Computed values

DFT-LDA run on LaRhGe₃ (No. 42) finished: computed band gap = 0.0 eV [measured: LaRhGe3 (I4mm): band gap 0 eV (a metal, no gap)]
HSE06 hybrid DFT run on VFeSb (No. 194), -1.5% uniaxial deformation along [11̄00] finished: density of states within about 0.2 eV of the Fermi level = 0.423 states/eV per atom
GGA-PBEsol run on rhombohedral bismuth iron oxide (No. 161) (remark: without LO-TO splitting) finished: top optical phonon = 563 cm⁻¹ [measured: highest zone-centre phonon 598.84 cm⁻¹ (R3c, E mode, highest Raman-active mode)]
r2SCAN meta-GGA run on Ba₃BeN₂Se (No. 123) finished: energy of formation = -1.1 eV per atom
GGA-PBEsol run on monoclinic tungstia (No. 14), -2% uniaxial deformation along [100] finished: energy relative to the unstrained cell = 0.500 meV/atom, uniaxial stress, positive in tension = -0.373 GPa
GGA-PBEsol run on cadmium metastannate (CdSnO₃) (No. 63) (remark: doubtful) finished: static permittivity = 19
GGA-PBEsol run on Mg₂Sc₂MoWO₈ (No. 12) (remark: not the ground state; doubtful: the cells may be in different spin or electronic states, so their differences needn't come from the stated change) finished: energy of formation = -2.6 eV per atom
r2SCAN meta-GGA run on BaHgPH (No. 129) finished: lowest optical phonon at the zone centre (negative if imaginary) = 34.24 cm⁻¹
r2SCAN meta-GGA run on ZnIn6SnN8 (P-42m) finished: volume = 15 Å³ per atom
r²SCAN+D3(BJ)-ATM run on TiRu5Si4 (P4/mmm) finished: energy of formation = -0.7 eV per atom
HSE06 hybrid DFT run on AgCdIrH₆ (No. 216) finished: density = 8.306 g/cm³, mean distance to the nearest neighbour = 1.838 Å, lattice constant a = 6.943 Å, mean distance from the Ag site to its 12 nearest neighbours = 2.456 Å
r2SCAN meta-GGA run on Sr₆AlFeO₂ (No. 225), -1% uniaxial deformation along [111] finished: net moment = 0.1 μB per atom
r2SCAN meta-GGA run on ordered Si₀.₅Ge₀.₂₅Sn₀.₂₅ (No. 42), +1.5% uniaxial deformation along [001] finished: lattice constant a = 4.040 Å, lattice constant b = 9.649 Å, lattice constant c = 10.49 Å, density = 4.020 g/cm³, mean distance to the nearest neighbour = 2.452 Å, shortest distance from Ge to its first shell of neighbours = 2.432 Å
HISS run on WPd3 (I4/mmm), +1% uniaxial strain along [110] finished: density of states within about 0.2 eV of the Fermi level = 0.447 states/eV per atom, mean Fermi velocity = 5.810 10⁵ m/s, energy relative to the unstrained cell = 1.342 meV/atom, uniaxial stress, positive in tension = 2.867 GPa
optB86b-vdW run on Ca2MoInN (P4/mmm) finished: net moment = 0.2 μB per atom
r2SCAN meta-GGA run on nickel orthogermanate (Ni₂GeO₄) (No. 227), biaxial ε_∥ = +1%, (001) plane finished: volume = 10 Å³ per atom
r2SCAN meta-GGA run on H₄NF (No. 186), pressurized to 9 GPa finished: computed smallest direct gap = 6.799 eV
r2SCAN meta-GGA run on Ga5N4 (R-3m) (remark: doubtful: it includes the strain energy of another functional's geometry) finished: energy of formation = -0.1 eV per atom
r2SCAN meta-GGA run on MgHg₄Se₂Te₃ (No. 160) finished: lowest optical phonon at the zone centre (negative if imaginary) = 15.16 cm⁻¹
HSE12 run on Zn3Y (Pm-3m) finished: computed band gap = 0.0 eV
GGA-PBEsol run on LiBeAs (No. 194) (remark: doubtful) finished: lattice thermal conductivity along the c axis at 300 K = 1.553 W/(m K)
r2SCAN meta-GGA run on Ba2BeN2 (I4/mmm), -0.75% uniaxial strain along [100] finished: volume = 20 Å³ per atom
SOGGA run on BaSrLa2Zn4Si4 (C2/m) finished: density of states within about 0.4 eV of the Fermi level = 0.463 states/eV per atom, energy of mixing from BaLaZn2Si2 and SrLaZn2Si2 in the P-3m1 structure = 4.140 meV/atom
MACE-MPA-0 (machine-learned potential) run on Zr₂VZn (No. 123) finished: bulk modulus = 86 GPa
HSE12s run on Ba₂Bi₂O₂S₃ (No. 12) finished: computed band gap = 2.2 eV
GGA-PBEsol run on ordered Cd₀.₆₂₅Hg₀.₃₇₅S (No. 156) (remark: without LO-TO splitting) finished: top optical phonon = 292 cm⁻¹
GGA-PBEsol run on Sn3PbSSe2Te (Pmm2) finished: highest zone-centre vibration of the computed cell = 176.3 cm⁻¹
r²SCANh run on KCdAs (No. 129) finished: computed smallest direct gap = 1.088 eV
GGA-PBEsol run on V3GaO6 (R3) finished: transverse speed of sound in a polycrystal = 3.141 km/s, elastic Debye temperature = 493.9 K
MACE-MPA-0 (machine-learned potential) run on Rb₄RhO₄ (No. 12) finished: shear modulus (Hill average) = 13.00 GPa, Young's modulus (Hill average) = 33.57 GPa, Poisson's ratio (Hill average) = 0.291, longitudinal speed of sound in a polycrystal = 3.241 km/s, transverse speed of sound in a polycrystal = 1.761 km/s, elastic Debye temperature = 207.5 K
MACE-MPA-0 (machine-learned potential) run on Zr₄NiPd (No. 97) finished: elastic constant C44 = 31.87 GPa, Poisson's ratio (Hill average) = 0.390, longitudinal speed of sound in a polycrystal = 4.527 km/s, transverse speed of sound in a polycrystal = 1.925 km/s, elastic Debye temperature = 240.1 K
rVV10 run on TiSe₂Br₂ (No. 12) finished: mean electron mass = 1.09 electron masses